Calculated properties

HSE06 run on TiNbGaAl intermetallic (Pmmm), -2% biaxial strain in the (100) plane finished: mean atomic volume = 15.7 Å³/atom
r2SCAN+D3(BJ)-ATM run on chalcopyrite AgGaSe2 finished: mean atomic volume = 24.6 Å³/atom; vs measured: volume 24.26 Å³/atom (diffraction)
r2SCAN run on MgAg2GeSSe3 (Cm) finished: mean atomic volume = 24.9 Å³/atom
PBEsol run on Fr6Te2SeS (P3) finished: mean atomic volume = 47.3 Å³/atom
PBEsol run on rubidium cesium scandium selenide (RbCsSc2Se4) (P-6m2) finished: mean atomic volume = 27.3 Å³/atom
LDA run on Ti2CuAl intermetallic (P4/mmm) finished: mean atomic volume = 14.2 Å³/atom
MS-B86bl run on HfSi (Cmcm) finished: mean atomic volume = 16.9 Å³/atom; vs measured: HfSi (Pnma): volume 16.97 Å³/atom (diffraction)
PBEsol run on half-Heusler NaCdAs finished: mean atomic volume = 23.0 Å³/atom; vs measured: NaCdAs (Pnma): volume 22.71 Å³/atom (diffraction)